DFT results

r2SCAN+rVV10 predicts that orthorhombic CaO5Te2 (Pbcn) has a total magnetic moment per atom of 0.00 μB per atom.
PBE gives monoclinic FeP4 (C2/c) a maximum eigenvalue of the hole effective-mass tensor of 3.67 m₀, a valence-band DOS effective mass of 2.35 m₀, a separation ΔE between the top valence band and the next lower band at the hole band edge of 0.46 eV, a smallest separation ΔE_min to the next band for near-edge hole states of 0.30 eV and a N_v*K* (electrons) of 2.2.
r2SCAN gives tetragonal Mo2Ti (I4/mmm) a ρ_calc of 8.46 g cm⁻³, a crystal binding energy relative to isolated atoms of 5.46 eV atom⁻¹ and a DOS at the Fermi level of 0.71 per eV per atom.
r2SCAN gives tetragonal Ce2GeO2 (I4/mmm) an E_form of -2.66 eV atom⁻¹.
r2SCAN+rVV10 gives cubic MoO4Sn (P2_13) a total magnetic moment per atom of 0.00 μB per atom.
r2SCAN gives B2 ZrPd (Pm-3m) (no spin) a calculated E_gap of 0.00 eV.
r2SCAN predicts that tetragonal BiMg3Pd2 (P4/mmm) has a mean atomic volume of 19.4 Å³/atom.
DD-r2SCANH with spin-orbit coupling predicts that rhombohedral BrCsI2 (R3m) has a calculated E_gap of 3.16 eV.
r2SCAN predicts that rhombohedral S3SbTl3 (R3m) has a maximum eigenvalue of the hole effective-mass tensor of 0.98 m₀, a separation ΔE between the top valence band and the next lower band at the hole band edge of 0.37 eV, a closest approach in energy of the next band to the lowest conduction band in the vicinity of the CBM of 1.33 eV and a smallest separation ΔE_min to the next band for near-edge hole states of 0.10 eV. In the lab, it shows a hole mass of 0.88 m_e (heavy holes, 10 K, from exciton line shapes in wavelength-modulated reflection).
HSE06 predicts that tetragonal BeP2 (I4_1/amd) has a calculated min. direct gap of 0.40 eV, a ρ_calc of 2.53 g cm⁻³ and a formation energy ΔE_cp relative to the most competing phases of 63 meV per atom. Measurements on BeP2 (phase not stated) find a density of 2.49 g/cm³.
HSE06 predicts that LiBeF3 (Fmmm) has a calculated min. direct gap of 9.91 eV.
r2SCAN gives orthorhombic KMgScTe3 (Cmcm) (remark: without LO-TO splitting) a highest optical phonon frequency at Γ of 296 1/cm.
r2SCAN+rVV10 predicts that tetragonal Lu2O2Sb (I4/mmm) has a total magnetic moment per atom of 0.00 μB per atom.
r2SCAN+rVV10 gives trigonal CCl2Nb2 (P-3m1) a ρ_calc of 5.39 g cm⁻³, a crystal binding energy relative to isolated atoms of 5.92 eV atom⁻¹ and a DOS at the Fermi level of 0.321 per eV per atom.
Boltzmann equation in PET-MAD, on a structure that the potential relaxed and DFT didn't gives rhombohedral AlLaO3 (temperature: 300, grain: 20) a direction-averaged lattice thermal conductivity at 300 K from the phonon BTE with a machine-learning interatomic potential of 11.68 W/m·K, a κ_L along the highest-κ_L direction (BTE, MLIP, 300 K) of 12.79 W/m·K, a phonon thermal conductivity κ_ph in the direction where it is lowest, from the Boltzmann equation with an ML potential at 300 K of 11.12 W/m·K, an anisotropy factor κ_lat(max)/κ_lat(min) at T = 300 K from the BTE with MLIP force constants of 1.15, an average lattice thermal conductivity without isotope scattering at 300 K from the Boltzmann transport equation with a machine-learned interatomic potential of 11.69 W/m·K and a phonon ⟨Γ/ω⟩ at 300 K (MLIP, BTE) of 2.1 %. Experimentally, it has a thermal conductivity of 0.32 W/(cm K) (single crystal, substrate at superconducting YBCO bolometer operating temperature).
r2SCAN predicts that orthorhombic LaNaO6Zr2 (Pmc2_1) has a mean atomic volume of 13.4 Å³/atom.
r2SCAN gives NaThMnH6 (F-43m) a mean atomic volume of 9.4 Å³/atom.
r2SCAN+rVV10 predicts that monoclinic LuN6ScW2 (Pc) has an E_form of -1.20 eV atom⁻¹.
r2SCAN+rVV10 predicts that trigonal O8S2ScTl (P-3m1) has a lowest Γ-point optical vibrational wavenumber of -93 1/cm and a highest zone-centre vibrational frequency including the LO shift of 1285 1/cm.
r2SCAN, from the Fermi surface predicts that tetragonal CaO4Pt2 (P4_2/mmc) has an average unscreened plasma frequency of 2.91 eV.
evGW0 from PBE gives cubic ClTl (Pm-3m) a lowest direct quasiparticle bandgap at the evGW₀ level of 3.66 eV. Experiment gives it a smallest direct gap of 3.42 eV.
GLLB-SC gives orthorhombic FNSi (Pca2_1) a calculated difference between the direct and fundamental band gaps (GLLB-SC) of 0.15 eV.
r2SCAN gives Rb2NiTe2 (Immm) an E_form of -0.79 eV atom⁻¹.
HSE06 predicts that monoclinic BiBrCaO2 (P2_1/m) has a static dielectric constant of 13.6.